First-principles data

HSE06 predicts that MgLaAg2Cu2 [P-3m1] has a computed energy band gap of 0.0 eV. SevenNet-l3i5+D3(BJ) (machine-learned potential) predicts that Cl6FH2La3 [Cm, #8] has a bulk modulus B_0 of 32 GPa. PBEsol predicts that CsH2K4RbTe2 [I4/mmm, #139] has a speed of sound (shear waves, polycrystal) of 1.838 km/s and a Debye temperature from elastic constants of 190.0 K. HSEsol gives Pt2CuAl [P4/mmm] an average DOS within approximately ±0.2 eV of the Fermi level of 0.163 states/eV per atom and a mean Fermi velocity ⟨v_F⟩ of 6.778 10⁵ m/s. PBEsol gives SrHgSi [P63/mmc] (+2.4% uniaxial strain along [0001], other dimensions held) a strain energy per atom of 2.601 meV per atom and a stress along the uniaxial loading direction (positive for tension) of 1.197 GPa. r²SCAN gives OZn (+2% [11-20] uniaxial strain) a V/N of 12 Å³/atom. In experiments on unstrained OZn (P63mc), the volume is 11.80 Å³/atom (diffraction). r²SCAN predicts that As3Ga2In4Sb3 [P3m1, #156] (+1% [1-100] uniaxial strain, lateral dimensions fixed) (remark: without LO-TO splitting) has a maximum zone-center phonon frequency (no LO-TO splitting) of 244 cm^-1. HSE06 predicts that O6PbSW [P3, #143] has a Debye temperature from elastic constants of 241.5 K. PBEsol gives Cu5Mo [Cmmm, #65] a lowest zone-centre optic mode frequency (negative when imaginary) of -50.05 cm^-1. HSE12 predicts that AuMgZn2 [I4/mmm, #139] has a V/N of 16 Å³/atom. r²SCAN+rVV10 predicts that Ba4HIN2 [R-3m, #166] has a hole effective mass (harmonic mean over directions) of 1.389 m0. PBEsol gives AlC2W [P3m1, #156] a Debye temperature from elastic constants of 394.1 K. HSE06 gives AsGa4Sb3 [I-42m, #121] a lowest zone-centre optic mode frequency (negative when imaginary) of 63.94 cm^-1. r²SCAN predicts that AuRbSeTe2 [C2/c, #15] (remark: without LO-TO splitting) has a maximum zone-center phonon frequency (no LO-TO splitting) of 189 cm^-1. r²SCAN gives wurtzite BeS a highest Γ-point phonon frequency of the simulation cell of 609.5 cm^-1. r²SCAN+D3(BJ) gives HgNO2 [P21/c] (at 6 GPa) a V/N of 13 Å³/atom. r²SCAN gives ScTe [P-6m2, #187] a theoretical density of 5.622 g/cm³, a mean nearest-neighbour distance of 2.964 Å, an a-axis length of 3.924 Å, a lattice constant c of 3.822 Å and a mean bond length between the Te site and its 6 nearest neighbours of 2.964 Å. Experiment gives ScTe (hexagonal, P63/mmc) a density of 5.65 g/cm³ (298 K). WC predicts that Fe3Ge [Fm-3m, #225] (-1.2% [111] uniaxial strain) has a magnetic moment per atom of 1.5 μB/atom. When unstrained Fe3Ge (Fm-3m) is measured, the saturation moment per atom is 1.323 μB (saturation magnetisation). HSE06 gives V2CGe [P63/mmc] (at 9 GPa) an average DOS within approximately ±0.2 eV of the Fermi level of 0.340 states/eV per atom. r²SCAN predicts that CdN2Si [I-4m2, #119] (constrained to the CdCN2 lattice) has a computed energy band gap of 0.0 eV. rVV10 predicts that ZrTa3Si2Ge2Te4 [Fmm2] has an E_form of -0.3 eV per atom. HSE06 predicts that Au2SiTe4Zn [I-4, #82] has a computed energy band gap of 0.6 eV. r²SCAN gives CuHg7 [Fmmm, #69] (remark: without LO-TO splitting) a maximum zone-center phonon frequency (no LO-TO splitting) of 139 cm^-1. PET-OMat-S (machine-learned potential) gives Cl6KMo [R-3, #148] a lowest zone-centre optic mode frequency (negative when imaginary) of 38.44 cm^-1. PET-OMat-S (machine-learned potential) predicts that S2SeY2 [C2/c, #15] has an arithmetic mean of the Voigt and Reuss shear moduli of 29.62 GPa, an E_VRH of 74.12 GPa, a highest Γ-point phonon frequency of the simulation cell of 296.1 cm^-1, an E_mix (ref. Y2Se3 and Y2S3, both C2/c) of -8.033 meV per atom, a polycrystalline Poisson's ratio ν (Hill average) of 0.251 and a longitudinal wave speed c_L in a polycrystal of 4.778 km/s. PBEsol gives BeHg3Mg2Te6 [P3m1, #156] a V/N of 32 Å³/atom. HSE06+BSE gives HI2K [P6_3/mmc, #194] a binding energy E_b of the lowest-energy direct exciton of 1.306 eV, a photon energy of the first optically allowed exciton resonance of 3.589 eV and a BSE refractive index at 589 nm of 2.040. PBEsol gives CaCrF6In [P312, #149] a bulk modulus B_0 of 33 GPa. r²SCAN predicts that Mg2Pd2Sc [P-3m1, #164] has a ρλ figure of merit for c-axis transport of 11.35 10⁻¹⁶ Ω m². LDA predicts that Rb2MoF4Br2 [I4/mmm] has a computed energy band gap of 0.0 eV. PBEsol gives Ag2Fe2S3Te [C2, #5] (remark: not the ground state; doubtful) an E_form of -0.1 eV per atom. mBEEF predicts that NTaV2 [C2/m, #12] (remark: doubtful: it includes the strain energy of another functional's geometry) has an E_form of -0.8 eV per atom.